DFT results

When Cu2ZnAl2 [P2/c, #13] is calculated with r²SCAN, the DOS near E_F (about ±0.4 eV) is 0.221 states/eV per atom.

When Ag2In3Bi [Fmm2, #42] is calculated with PBEsol (remark: without LO-TO splitting), the highest-frequency Γ mode without LO–TO splitting is 165 cm^-1.

We ran BEEF-vdW on CdHg3Se2Te2 [R3m, #160] (remark: doubtful: it includes the strain energy of another functional's geometry) and found that its heat of formation is -0.15 eV per atom.

When Be8Se5O3 [Cm, #8] is calculated with PBEsol+D3(BJ), the m_e* is 0.42 m₀.

When tantalum on a lattice site in hcp silver (1 in every 36 substituted) is calculated with r²SCAN, the DOS near E_F (about ±0.4 eV) is 0.347 states/eV per atom.

When a neutral Al vacancy (site 2 of 3) in HfRh6Al5 [C2/m] (36-atom cell, from the pure elements) is calculated with HSE06 (remark: doubtful: it includes the strain energy of another functional's geometry), the E_form is 2.26 eV.

When SrMn2Ge2 [Fmmm, #69] is calculated with r²SCAN, the B_0 is 59 GPa.

We ran HSE06 on substitutional antimony on the iridium site in IrAl3 [P63/mmc, #194] (with 12.5% antimony) and found that its DOS near E_F (about ±0.4 eV) is 0.176 states/eV per atom.

When a neutral vanadium-site vacancy (site 4 of 5) in V12Ga3Sn [Pmmm, #47] (supercell of 32 atoms) is calculated with r²SCAN+SOC, the DOS near E_F (about ±0.4 eV) is 1.242 states/eV per atom.

When a neutral sulfur-site vacancy (site 2 of 3) in SrYBS4 [P21/m, #11] (28-atom supercell, elemental reference states) is calculated with HSE06 (remark: doubtful: it includes the strain energy of another functional's geometry), the E_form is 3.91 eV.

When triclinic niobium trisulfide is calculated with vdW-DF2, the computed bandgap is 0.27 eV. Experiment gives it a band gap of 1.0 eV (photoconduction edge).

We ran HSE06 on ZnGeSbAs [I212121] and found that its mixing enthalpy with respect to I-42d ZnGeAs2 and I-42d ZnGeSb2 is 31.50 meV atom⁻¹.

We ran PBEsol on Y3Rh2Au3 [P-62m, #189] and found that its computed bandgap is 0.00 eV.

When substitutional tin on the gallium site (site 2 of 4) in Ga4B2As3Sb3 [P3m1, #156] (with 8.33% tin) is calculated with PBEsol, the computed gap between the highest occupied and lowest unoccupied levels is 0.000 eV.

We ran PBEsol+DMFT on strontium nickelate [Pm-3m, #221] and found that its largest screened d-shell local moment in the paramagnetic phase is 0.077 μ_B and its max. instantaneous d moment is 1.209 μ_B.

We ran PET-MAD-S 1.6 (machine-learned potential) on a neutral gold-site vacancy (next to 1 Au and 7 In) in Au3In4 [C2/m, #12] (28-site supercell, μ_Au at the Au-rich limit) (remark: doubtful) and found that its E_form is 0.96 eV.